First-principles data

compound	space group	case	functional	remark	result	experiment
RuCo$_{4}$Ni$_{2}$	No. 107	(100) facet, 6.3 Å thick film	DFT-PBEsol	-	average distance from each atom to its closest neighbor 2.365 angstrom; separation of the film's two opposite outermost atomic planes 5.902 angstrom; minimum interatomic distance 2.284 angstrom	-
SrCa$_{2}$Zn$_{2}$	No. 65	-	DFT (r2SCAN)	-	DOS near E$_{F}$ (about ±0.2 eV) 0.780 states/eV per atom	-
ordered Ta$_{1.75}$Nb$_{0.25}$C	No. 156	Ge$_{\mathrm{C}}$ center (site 4 of 4), site fraction 1/16	DFT (r2SCAN)	-	a 3.134 angstrom; lattice parameter c 19.91 angstrom; average nearest-neighbor distance at the 6-coordinate dopant site 2.379 angstrom; relative change in mean atomic volume 1.977 %	-
CsCl-type TiRu	-	La$_{\mathrm{Ti}}$ center, 25% La-doped	r2SCAN+SOC	-	DOS near E$_{F}$ (about ±0.4 eV) 0.486 states/eV per atom	-
ScHfAu$_{4}$	No. 12	(010) facet, 8.8 Å thick film	HSE12s	-	calculated band gap E$_{g}$ 0.00 eV	-
FrAuCl3	I4/mmm	Ni substituting for Au (4-fold site), 1 in 8	hybrid DFT (HSE06)	-	calculated largest eigenvalue gap in the neighborhood of the Fermi level 0.819 eV; calculated HOMO-LUMO energy gap ΔE$_{HL}$ 0.819 eV; net μ$_{spin}$ per cell 1 Bohr magnetons; highest spin magnetic moment among all atomic sites 1.238 Bohr magnetons	-
TiPdIn	No. 194	-	optB88-vdW	-	DOS near E$_{F}$ (about ±0.4 eV) 0.770 states/eV per atom	-
Ag$_{2}$MoBr$_{6}$	-	neutral Ag$_{\mathrm{Mo}}$ center in a sheet, 36-atom host supercell	HSE03	-	net μ$_{spin}$ per cell 3 Bohr magnetons; highest spin magnetic moment among all atomic sites 1.853 Bohr magnetons	-
Ag$_{2}$GaS$_{3}$	No. 9	(010) facet, 17.9 Å thick film	HISS	-	workfunction 6.82 eV	-
BaNCOI	Pnma	P substituting for C, 1 in 8	DFT (r2SCAN)	-	net μ$_{spin}$ per cell 1 Bohr magnetons; highest spin magnetic moment among all atomic sites 0.212 Bohr magnetons	-
TiVRu	No. 107	Nb$_{\mathrm{Ti}}$ center, site fraction 1/9	DFT (r2SCAN)	-	DOS near E$_{F}$ (about ±0.4 eV) 0.488 states/eV per atom	-
HfNiAuAl	No. 164	neutral V$_{\mathrm{Al}}$ center (next to 6 Ni), 32-atom host supercell	hybrid DFT (HSE06)	-	DOS near E$_{F}$ (about ±0.4 eV) 0.349 states/eV per atom	-
NbFe$_{3}$Ga$_{2}$	No. 164	-	MACE-MPA-0 (machine-learned potential)	without LO-TO splitting	ω$_{max}$(Γ) 253 1/cm	-
Pt7Ni2	P-31m	(11-20) surface, 9.4 Å film	hybrid DFT (HSE06)	-	magnetization M 0.57 μB per atom	-
In3Ga2P2As3	Imm2	Ge substituting for Ga (next to 4 As), 1 in 6	DFT (r2SCAN)	-	calculated largest eigenvalue gap in the neighborhood of the Fermi level 0.374 eV; calculated HOMO-LUMO energy gap ΔE$_{HL}$ 0.000 eV	-
Cs4Pb4I9Br3	Pm	-	HSE12s	doubtful: it includes the strain energy of another functional's geometry	mixing energy relative to CsPbBr$_{3}$ and CsPbI$_{3}$ in the Pnma structure 8.575 meV atom⁻¹	-
TiSnS$_{4}$	No. 74	(110) facet, 7.5 Å thick film	hybrid DFT (HSE06)	-	conduction band minimum below the vacuum level 5.25 eV	-
VMo$_{4}$	No. 12	(100) facet, 6.3 Å thick film	hybrid DFT (HSE06)	-	calculated band gap E$_{g}$ 0.00 eV	-
Mo4Co3NiGe4	Pm	-	DFT-PBEsol	-	V/N 13.1 Å3/atom	-
CrPd$_{5}$P	No. 123	neutral P$_{\mathrm{Cr}}$ center, pure-element reservoirs, 28-atom supercell	hybrid DFT (HSE06)	doubtful: it includes the strain energy of another functional's geometry	energy of formation 0.16 eV	-
YAlN$_{2}$	No. 33	-	mBEEF	doubtful: it includes the strain energy of another functional's geometry	formation enthalpy -1.64 eV per atom	-
Sr2PtH4	I4/mmm	neutral Pt interstitial, 35-atom cell, from the pure elements	r2SCAN+D3(BJ)	-	energy of formation -0.11 eV	-
BaO$_{2}$F	No. 160	S$_{\mathrm{O}}$ center (4-fold site), site fraction 1/16	DFT (r2SCAN)	-	a 4.785 angstrom; lattice parameter c 9.625 angstrom; mean separation between the doped site and its nearest neighbour (NN) 1.522 angstrom; relative change in mean atomic volume 2.508 %	-
Ag$_{2}$CdGeTe$_{2}$S$_{2}$	No. 5	-	DFT (LDA)	doubtful: it includes the strain energy of another functional's geometry	mixing energy relative to Ag$_{2}$CdGeTe$_{4}$ and Ag$_{2}$CdGeS$_{4}$ in the I$\bar{4}$ structure 38.72 meV atom⁻¹	-
BaCaCuAl	No. 160	-	DFT (r2SCAN)	-	a 4.368 angstrom; lattice parameter c 24.41 angstrom	-
BaS	P63/mmc	-	SevenNet-l3i5 (machine-learned potential)	-	V/N 33.3 Å3/atom	BaS (Fm-3m): volume = 32.58 Å³/atom (diffraction)
monoclinic wolframite-type CuWO$_{4}$	-	Zn$_{\mathrm{W}}$ center, site fraction 1/4	r2SCAN+rVV10	not the ground state	net μ$_{spin}$ per cell 2 Bohr magnetons; highest spin magnetic moment among all atomic sites 0.983 Bohr magnetons	-
In$_{2}$GeTe	No. 122	(110) facet, 6.8 Å thick film	DFT (r2SCAN)	-	surface energy per unit area 0.48 J/m^2	-
Y$_{2}$Fe$_{3}$Al	No. 194	neutral V$_{\mathrm{Al}}$ center, pure-element reservoirs, 36-atom supercell	PET-OMat-S (machine-learned potential)	-	energy of formation 2.61 eV	-
Au3In4Sn2	I-4m2	-	hybrid DFT (HSE06)	doubtful	DOS near E$_{F}$ (about ±0.2 eV) 0.280 states/eV per atom	-
TlCdSbCl$_{6}$	No. 149	-	DFT-PBEsol	-	calculated largest eigenvalue gap in the neighborhood of the Fermi level 2.904 eV; calculated HOMO-LUMO energy gap ΔE$_{HL}$ 2.904 eV	-
ordered In$_{0.8}$Ga$_{0.2}$P$_{0.2}$As$_{0.8}$	No. 8	-	r2SCAN+rVV10	-	calculated minimum direct band gap 0.401 eV	-